Simulation summary

WMnCa$_{2}$O$_{6}$ in P2$_{1}$/c by DFT-r2SCAN (remark: not the ground state) → lattice constant a 5.434 Å, lattice constant b 5.656 Å, lattice constant c 9.463 Å [experimental value: a = 5.462 Å (295 K, neutron powder diffraction, on the paper's own axes)]
Sn$_{2}$Pb$_{4}$SeTe$_{5}$ in P3m1, Au-on-Pb substitution (site 4 of 4), 1 in every 12 substituted by DFT-r2SCAN → lattice constant a 4.551 Å, lattice constant c 22.22 Å, mean distance from the doped site to its 6 nearest neighbours 3.131 Å, change in volume per atom -0.972 %